Calculated properties

crystal, space group, system, theory, remark, result, measured
cubic Al1 F6 Fr2 Tl1, #225, -, r2SCAN+D3(BJ), -, hole effective mass (harmonic mean over directions) 3.767 m_0, -
(10-11)-oriented rhombohedral Rh2 Sn4 Zn1 surface, #166, d_slab = 3.7 Å, r²SCAN, -, γ_surf 0.84 J/m², -
monoclinic tungsten trioxide, #14, -, r²SCAN, doubtful: it includes the strain energy of another functional's geometry, formation energy from the elements -2.31 eV atom⁻¹, formation enthalpy = -838.6 kJ/mol (298 K)
orthorhombic As1 In4 N3, #25, "Si_In (next to 2 N), on 1 of 16 sublattice sites", r²SCAN, -, density of states N(E) averaged over approximately E_F ± 0.4 eV 0.073 states/eV per atom, -
tetragonal Co2 Mn1 Ni4 Pd1, #115, -, GGA-PBEsol, -, net spin moment 1.11 μB per atom, -
Ag2HgSe2, C2/m, -, r²SCAN, -, a-axis length 6.471 Å; b 6.001 Å; unit cell dimension c 6.735 Å, -
tetragonal La2 Nb1 O5, #87, "S_O (next to 4 La), on 1 of 20 sublattice sites", GGA-PBEsol, -, a-axis length 9.051 Å; unit cell dimension c 6.283 Å; average bond length at the dopant site (4 nearest neighbors) 2.783 Å; change in average atomic volume 5.763 %, -
triclinic Ag1 Cu1 S6, #2, "V_S⁰ (next to 2 Cu and 1 S), 32-atom supercell", LDA, -, density of states N(E) averaged over approximately E_F ± 0.4 eV 0.322 states/eV per atom, -
Hg2Zn3S2Te3, Imm2, "(010) surface, 8.5 Å film", AM05, doubtful: it includes the strain energy of another functional's geometry, γ_surf 0.23 J/m², -
Ge8SSe3Te4, Pm, "neutral Te-on-Se antisite (site 2 of 3), 32-atom cell, from the pure elements", rVV10, -, defect formation energy 0.38 eV, -
(001)-oriented monoclinic ordered KTe0.5Se1.5 surface, #14, d_slab = 6.3 Å, r²SCAN, -, conduction band minimum below the vacuum level 3.08 eV, -
rock-salt lead sulfide, -, "Ir_Pb, 6.25% Ir doping", r2SCAN+rVV10, doubtful, total magnetic moment per cell 0.999 μB; largest atomic spin magnetic moment 0.294 μB, -
tetragonal In3 Rb2, #139, -, HSE06, -, a-axis length 6.932 Å; unit cell dimension c 16.08 Å; D_calc 4.430 g/cm3; average nearest-neighbour interatomic distance 3.235 Å; mean nearest-neighbour (NN) distance of indium for a coordination number of 4 2.995 Å, a = 6.873 Å (X-ray diffraction)
(001)-oriented monoclinic Ba1 Se3 Si1 surface, #12, d_slab = 16.0 Å, HSE06, -, calculated bandgap 3.20 eV, -
monoclinic In2 La2 O8 Rb1 Tl3, #12, -, MACE-MPA-0 (machine-learned potential), -, elastic-constant Debye temperature T_D 242.1 K, -
(010)-oriented monoclinic Bi1 N1 Sr2 Zn1 surface, #11, d_slab = 4.2 Å, GGA-PBEsol, -, γ_surf 0.61 J/m², -